Experimentally, C5H5NO3S (P21/c) at ambient pressure has a volume of 10.26 Å³/atom (298 K, diffraction).
Task: estimate the r2SCAN+D3(BJ) result for monoclinic C5H5NO3S in P21/c, #14 (at 1.5 GPa).
Answer: volume per atom 8.9 A^3/atom

Task: estimate the r2SCAN meta-GGA result for CdZnAsH in R-3m.
Answer: volume per atom 16.6 A^3/atom

Task: estimate the PET-OMAD-S (machine-learned potential) result for tetragonal Na2SnBrI3 in I4mm, #107 (at 6 GPa).
Answer: volume per atom 32.5 A^3/atom

Task: estimate the DFT-LDA result for Li3SeH in Pm-3m.
Answer: volume per atom 11.3 A^3/atom

Q: What does DFT (PBEsol) give for Ag3GeS4 in Pmn21 (+1% uniaxial strain along [001])?
A: The volume per atom is 21.5 A^3/atom.

Q: What does HSE06 hybrid DFT give for trigonal CaSnTeO6 in P312, #149 (uniaxially strained by +3% along [1-100])?
A: The volume per atom is 13.6 A^3/atom.

Q: What does r2SCAN meta-GGA give for monoclinic Sc5In2N7 in C2/m, #12 (48% unlike-species pairs, C2/m ordering)?
A: The volume per atom is 11.8 A^3/atom.

In experiments on C16H10HgN4S4 (C2) at ambient pressure, the volume is 12.51 Å³/atom (105 K, diffraction).
Q: What does rVV10 give for C16H10HgN4S4 in C2 (at 3 GPa)?
A: The volume per atom is 10.7 A^3/atom.

In experiments on RbCuC2 (P42/mmc), the volume is 25.13 Å³/atom (diffraction).
Task: estimate the AM05 result for tetragonal RbCuC2 in P42/mmc, #131.
Answer: volume per atom 25.5 A^3/atom

Q: What does DFT-LDA give for orthorhombic CuPTe3 in Cmc21, #36?
A: The volume per atom is 25.8 A^3/atom.

Task: estimate the PET-OMAD-S (machine-learned potential) result for monoclinic AgZnAlSe3 in Cm, #8 (57% unlike-species pairs, Cm ordering).
Answer: volume per atom 23.6 A^3/atom

Task: estimate the r2SCAN meta-GGA result for BiGaCl6 in R-3.
Answer: volume per atom 25.0 A^3/atom

Task: estimate the DFT (PBEsol) result for cubic LiNbRhTl in F-43m, #216.
Answer: volume per atom 15.8 A^3/atom

Q: What does SOGGA give for tetragonal La2Zn5Ga3 in P-4m2, #115?
A: The volume per atom is 18.7 A^3/atom.

Task: estimate the r2SCAN meta-GGA result for trigonal B6P3AsSb2 in P3m1, #156.
Answer: volume per atom 14.1 A^3/atom

Task: estimate the DFT (PBEsol) result for rhombohedral Hf4Co2Cu in R-3m, #166 (uniaxially strained by -2.4% along [0001]).
Answer: volume per atom 16.9 A^3/atom

In the lab, unstrained HfO2 (P21/c) shows a volume of 11.53 Å³/atom (diffraction).
Task: estimate the BEEF-vdW result for cotunnite HfO2 in Pnma (+2% uniaxial strain along [010]).
Answer: volume per atom 10.2 A^3/atom

In experiments on TaCo3 (Pm-3m), the volume is 12.36 Å³/atom (diffraction).
Q: What does r2SCAN meta-GGA give for TaCo3 in P63/mmc?
A: The volume per atom is 11.7 A^3/atom.

Task: estimate the rev-vdW-DF2 result for orthorhombic C2N2 in Pbca, #61 (at 0.5 GPa).
Answer: volume per atom 15.4 A^3/atom

Task: estimate the DFT (PBEsol) result for orthorhombic RuNi5 in Amm2, #38 ((010) biaxial strain, ε = +1.2%).
Answer: volume per atom 11.1 A^3/atom

Q: What does optB88-vdW give for orthorhombic Nb5W in Cmmm, #65?
A: The volume per atom is 17.7 A^3/atom.

Task: estimate the r2SCAN meta-GGA result for rhombohedral MgLa2SiS6 in R-3, #148.
Answer: volume per atom 20.8 A^3/atom

Task: estimate the r2SCAN meta-GGA result for orthorhombic MgHg2ZnTe4 in Pmm2, #25 (uniaxially strained by -1% along [001]).
Answer: volume per atom 33.1 A^3/atom

Q: What does r2SCAN meta-GGA give for orthorhombic Li5NBr2 in Immm, #71?
A: The volume per atom is 17.0 A^3/atom.

Task: estimate the HSE06 hybrid DFT result for trigonal Fe9Al2Pt in P-3m1, #164.
Answer: volume per atom 13.1 A^3/atom

Experiment gives MoPO5 (Cc) at ambient pressure a volume of 12.23 Å³/atom (300 K, diffraction).
Task: estimate the DFT (PBEsol) result for monoclinic MoPO5 in C2/c, #15 (at 2 GPa).
Answer: volume per atom 12.0 A^3/atom

Task: estimate the HISS result for cubic TaRuCu4 in F-43m, #216.
Answer: volume per atom 12.6 A^3/atom

Task: estimate the DFT (PBEsol) result for orthorhombic V6Ni3Pt in Amm2, #38 (at 12 GPa).
Answer: volume per atom 11.7 A^3/atom

Q: What does r2SCAN meta-GGA give for MgSnF6 in P312?
A: The volume per atom is 12.4 A^3/atom.

Task: estimate the rev-vdW-DF2 result for trigonal Pt2S3Te in P3m1, #156.
Answer: volume per atom 20.2 A^3/atom

Task: estimate the DFT (PBEsol) result for Sn2SiGe2 in R3m (+1.2% biaxial strain in the (0001) plane).
Answer: volume per atom 27.2 A^3/atom

Measurements on PtSn (P63/mmc) find a volume of 19.78 Å³/atom (diffraction).
Task: estimate the BEEF-vdW result for NiAs-type PtSn.
Answer: volume per atom 21.4 A^3/atom